Crystal; Symmetry; Case; experiment; Functional; Mean atomic volume [Å³/atom]
PtCo₂PdGe₂; P-6m2, #187; -; -; GGA-PBE; 14.0
RuZrPb₂O₆; P4/mmm, #123; -; -; SevenNet-0 (machine-learned potential); 13.9
IrMgP₂; R3m, #160; -; -; SevenNet-l3i5 (machine-learned potential); 20.7
MgZnO2; P3m1; -; -; GGA-PBE; 12.3
Sr2HfTaO6; I4/m; -; -; MACE-MPA-0 (machine-learned potential); 13.6
PdPtGeSi; Pm; -; -; PET-OMAD-S (machine-learned potential); 15.4
SnGeSi₈C₁₀; Pm, #6; -; -; GFN1-xTB (tight binding); 11.6
PbFe₂La₇; P4/mbm, #127; -; -; GGA-PBE; 30.3
Na4PNF2; P3m1; -; -; GGA-PBE; 17.0
Ni₉FeMn₂; P4/mmm, #123; -; -; GGA-PBE; 11.3
TiGeSiO₆; P2, #3; -; -; PET-OMAD-S (machine-learned potential); 16.7
Au4In3Sn; Pmm2; -2.4% uniaxial strain along [001]; -; r²SCAN+rVV10; 20.9
Hf2AgIn; P4mm; -; -; LDA; 19.6
iron telluride; P6₃/mmc, #194; -; volume 17.67 Å³/atom (diffraction); r²SCAN; 20.0
B2 InPd; -; at a pressure of 6 GPa; -; GGA-PBEsol; 16.5
K2PtH4; I4/mmm; -2.4% uniaxial strain along [100]; -; PET-OMat-S (machine-learned potential); 18.5